Within HSE06@PBE, trigonal BAlN2 [P3m1, #156] is found to have a computed smallest valence-to-conduction band gap at the same k-point of 5.892 eV.
Within r²SCAN+SOC, cubic hafnium oxide is found to have a computed smallest valence-to-conduction band gap at the same k-point of 4.297 eV. Experiment gives HfO2 (phase not stated) a smallest direct gap of 5.9 eV.
Within rSCAN, monoclinic zirconium molybdenum oxide (ZrMoO5) [Pm, #6] is found to have a computed smallest valence-to-conduction band gap at the same k-point of 1.486 eV.
Within PBE0@PBE, Mg3Hf2O7 [Cmc21] (+3% biaxial strain in the (001) plane) is found to have a computed smallest valence-to-conduction band gap at the same k-point of 6.289 eV.
WMoS2Se2 [P-6m2] (-1% biaxial strain in the (0001) plane) was studied in GW (G₀W₀@PBE), where its computed smallest valence-to-conduction band gap at the same k-point equals 1.669 eV. Experiment gives WMoS2Se2 (alloy, P63/mmc) an optical gap of 1.74 eV (nanostructure, UV-Vis absorbance).
Within AM05, BaTiO3 [I4/m] is found to have a computed smallest valence-to-conduction band gap at the same k-point of 2.764 eV. Experimentally, BaTiO3 (P4mm) has a smallest direct gap of 3.05 eV (298 K, optical absorption).
Within r²SCANh, CuAu-I ordered In0.5Ga0.5As [P-4m2, #115] is found to have a computed smallest valence-to-conduction band gap at the same k-point of 0.811 eV. In the lab, In0.5Ga0.5As (alloy, F-43m) shows a band gap of 0.75 eV.
Within DFT (PBE), orthorhombic ordered LiSrP0.5As0.5 [Pmm2, #25] (on the lattice of Li2Ba2PAs) is found to have a computed smallest valence-to-conduction band gap at the same k-point of 0.575 eV.
tetragonal LiGaO2 (lithium gallate) [P4/mmm, #123] (+1.6% uniaxial strain along [001], other dimensions held) was studied in PW91, where its computed smallest valence-to-conduction band gap at the same k-point equals 1.351 eV. Experimentally, unstrained LiGaO2 (Pna21) has a band gap of 5.6 eV (powder, optical band gap).
orthorhombic ordered Sn0.5Ge0.25Si0.25O2 [Cmmm, #65] was studied in HSE06@PBE, where its computed smallest valence-to-conduction band gap at the same k-point equals 3.282 eV.
Within GW (G₀W₀@PBE), rock-salt sodium iodide is found to have a computed smallest valence-to-conduction band gap at the same k-point of 5.571 eV. Experiment gives it a band gap of 5.8 eV.
Within HSE06@PBE, cubic double perovskite BYNO is found to have a computed smallest valence-to-conduction band gap at the same k-point of 4.910 eV. In the lab, Ba2YNbO6 (Fm-3m) shows a band gap of 3.8 eV (powder, diffuse reflectance).